- trigonal WNbS$_{3}$Te [P3m1]: r2SCAN+rVV10 (remark: doubtful) density of states within about 0.4 eV of the Fermi energy 0.456 states/eV per atom
- trigonal Ga$_{5}$AlP$_{4}$As$_{2}$ [P3m1], Vac$_{\mathrm{P}}^{0}$ (site 4 of 4), 36-site supercell: PBEsol mean radial displacement of the defect's first coordination shell (positive outward) -0.208 Å, largest atomic shift in the host crystal 0.346 Å
- trigonal Rb$_{2}$PdC$_{2}$(11$\bar{2}$0) [P$\bar{3}$m1], slab thickness = 10.9 Å: HSE06 calculated minimum direct energy gap 2.055 eV; vs observed: bulk Rb2PdC2 (P-3m1): smallest direct gap 2.77 eV (powder, diffuse reflectance)
- orthorhombic NiGaS$_{2}$Br$_{2}$ [Pmm2], two-dimensional crystal, thickness 1 layer: rVV10 spin polarization P close to the Fermi level 27.10 %
- AlInGa2P3As [No. 6]: PET-OMat-S (machine-learned potential) bulk modulus B$_{0}$ 68 GPa
- cubic NiN$_{2}$O$_{6}$ [Pa$\bar{3}$], Vac$_{\mathrm{Ni}}^{0}$, 36-atom simulation cell, with respect to the elemental phases: PBE formation energy E$_{f}$ 2.8 eV
- MgAgSb [I-4m2], S substituting for Sb, under +1.2% of biaxial strain in the (001) plane, 1 in 8: PET-OMat-S (machine-learned potential) (remark: doubtful) substitution energy E$_{sub}$ 0.0 eV
- δ-WN [P-6m2], (11-20) surface, 7.1 Å film: PBEsol surface energy γ 2.1 J/m2
- Co2NiSi6 [I4/mmm], (100) surface, 3.8 Å film: PBEsol density of states within about 0.2 eV of the Fermi energy 0.495 states/eV per atom
- wurtzite cadmium sulfide [P6$_{3}$mc], Vac$_{\mathrm{Cd}}^{0}$, 36-site supercell: PBEsol mean radial displacement of the defect's first coordination shell (positive outward) -0.113 Å, largest atomic shift in the host crystal 0.124 Å
- monoclinic Hf$_{2}$ZrTi$_{3}$N$_{6}$ [P2/m]: MACE-MPA-0 (machine-learned potential) G$_{H}$ 133.8 GPa, isotropic Young's modulus in the Voigt–Reuss–Hill (VRH) scheme 343.0 GPa, Poisson's ratio (Hill) 0.281
- LiNbO3-type lithium tantalate, W$_{\mathrm{Ta}}$, sublattice concentration 1/8: LDA (remark: doubtful) net magnetic moment of the simulation cell (spin only) 0.333 μB, maximum local spin moment 0.167 μB
- monoclinic TiTaSi$_{4}$ [C2], W$_{\mathrm{Ta}}$, sublattice concentration 1/5: PBEsol substitution energy E$_{sub}$ 1.2 eV
- WMo3S8 [Pmm2], neutral S vacancy (site 3 of 4), 24-atom cell: PBE0@PBE calculated maximum bandgap in the neighbourhood of the Fermi energy 1.605 eV, calculated energy of the lowest unoccupied state relative to the highest occupied state 1.605 eV
- monoclinic SnBiSbTe$_{4}$ [C2/m], two-dimensional crystal, 2-layer: rev-vdW-DF2 average distance from each atom to its closest neighbor 3.077 Å, thickness t measured between outermost atomic centres 25.19 Å, mean interlayer distance 13.95 Å
- tetragonal Mn$_{3}$Fe$_{3}$GaP [P$\bar{4}$m2]: PBEsol density of states within about 0.4 eV of the Fermi energy 0.790 states/eV per atom, spin polarization P close to the Fermi level -4.43 %, maximum local spin moment 2.088 μB
- rhombohedral SnGe$_{3}$(11$\bar{2}$0) [R3m], film thickness: 6.4 Å, termination: H: r2SCAN+rVV10 calculated band gap E$_{g}$ 1.2 eV
- As2Sb2SeTeS4, sheet: PBEsol+D3(BJ) (remark: doubtful) electron affinity 4.7 eV
- triclinic Na$_{8}$SnGeO$_{6}$ [P1]: PBEsol (remark: doubtful) electron band mass 1.47 m0
- orthorhombic Ge$_{5}$Si(010) [Imm2], film thickness: 18.2 Å, termination: H: GLLB-SC calculated band gap E$_{g}$ 1.0 eV
- Ge3SSeTe, 2D sheet: LDA (remark: doubtful) valence band maximum below the vacuum level 5.9 eV
- orthorhombic MgAlB$_{4}$ [Immm], Hg$_{\mathrm{Al}}$, sublattice concentration 1/4: r2SCAN unit-cell parameter a 3.071 Å, unit cell dimension b 5.293 Å, cell length c 6.886 Å, average of the 12 shortest interatomic distances from the doping site 2.556 Å, relative change in mean atomic volume 5.381 %
- inverse Heusler Mn$_{2}$RuSi: SCAN (remark: doubtful) density of states within about 0.4 eV of the Fermi energy 0.391 states/eV per atom, spin polarization P close to the Fermi level 97.06 %, maximum local spin moment 3.098 μB
- FeCoB [Fmmm], (110) surface, 7.1 Å film: PBEsol average distance from each atom to its closest neighbor 2.030 Å, distance between the top and bottom atomic planes of the slab 6.377 Å, minimum interatomic distance 1.938 Å
- rutile GeO2 [P42/mnm], (100) surface, 4.4 Å film: PBE electron affinity 5.7 eV
- hexagonal CoAg(11$\bar{2}$0) [P$\bar{6}$m2], slab thickness = 6.8 Å: PBE spin polarization P close to the Fermi level -73.13 %, maximum local spin moment 1.823 μB
- orthorhombic RuMnO$_{4}$ [Cmmm]: PBE (remark: doubtful) formation energy per atom -1.4 eV/atom
- cubic cuprous oxide (Cu$_{2}$O) [Pn$\bar{3}$m], (111) surface plane, slab thickness = 9.8 Å: HSE03 valence band maximum below the vacuum level 5.6 eV; vs observed: ionisation energy 5.54 eV (cuprite, simple cubic, (111) face, 300 K, photoemission with 6 eV laser light)
- trigonal AuInTe$_{2}$(11$\bar{2}$0) [P3m1], slab thickness = 9.1 Å: PBE+D3(BJ) (remark: doubtful: it includes the strain energy of another functional's geometry) surface energy γ 0.3 J/m2
- monoclinic thorium triselenide (ThSe$_{3}$) [P2$_{1}$/m]: rVV10 bulk modulus B$_{0}$ 33 GPa
- tetragonal SnSiO$_{4}$ [I4$_{1}$/amd]: PBE (remark: doubtful: it includes the strain energy of another functional's geometry) formation energy per atom -2.0 eV/atom
- orthorhombic Cs$_{2}$SiAs$_{2}$ [Ibam], As$_{\mathrm{Si}}^{0}$, 30-site supercell: PBE0@PBE (remark: doubtful) calculated maximum bandgap in the neighbourhood of the Fermi energy 1.021 eV